hexagonal hafnium ditelluride (HfTe2) (P6_3mc, no. 186) by optB88-vdW => volume 31.1 Å³ per atom
D019 MoCo3 (P63/mmc) by r2SCAN => volume 11.4 Å³ per atom [measured: volume = 11.69 Å³/atom (diffraction)]
rhombohedral Mg2NiGaO6 (R3, no. 146), +1% equibiaxial strain in (0001) by r2SCAN => volume 9.6 Å³ per atom
monoclinic AlGaS2Se (Cm, no. 8) by r2SCAN => volume 22.9 Å³ per atom
cotunnite HfO2 (Pnma), +1% uniaxial strain along [010] by PBEsol => volume 9.7 Å³ per atom [measured: unstrained HfO2 (P21/c): volume = 11.53 Å³/atom (diffraction)]
monoclinic In3GaTeS3 (Pm, no. 6), +1% equibiaxial strain in (001) by PBEsol => volume 24.7 Å³ per atom
hexagonal Pd3Cd (P6_3/mmc, no. 194) by OFR2 => volume 15.6 Å³ per atom
monoclinic V4Pd4AgAu3 (C2, no. 5) by PET-OMat-S (machine-learned potential) => volume 15.2 Å³ per atom
cubic Ca6HfS8 (Fm-3m, no. 225), -3% axial strain in the [111] direction by PBEsol => volume 23.0 Å³ per atom
orthorhombic Ta2Ni5Pd5 (Pmmm, no. 47) by EAM (force field) => volume 13.8 Å³ per atom
rhombohedral PtAgF6 (R-3, no. 148), at 8 GPa by LDA => volume 11.2 Å³ per atom
ScGeTe4 (Cmc21), at 6 GPa by rev-vdW-DF2 => volume 25.4 Å³ per atom
cubic palladium monotelluride (PdTe) (Fm-3m, no. 225), +0.5% equibiaxial strain in (001) by r2SCAN => volume 21.8 Å³ per atom [measured: unstrained PdTe (P63/mmc): volume = 21.17 Å³/atom (diffraction)]
rhombohedral Pb2Zn3Se3Te2 (R3m, no. 160), at 1 GPa by MACE-MPA-0 (machine-learned potential) => volume 30.9 Å³ per atom
trigonal Y2Pt3PdSn2 (P3m1, no. 156) by PET-OMAD-S (machine-learned potential) => volume 19.7 Å³ per atom
rhombohedral RhCu3Al3 (R3m, no. 160) by PET-OMat-S (machine-learned potential) => volume 13.7 Å³ per atom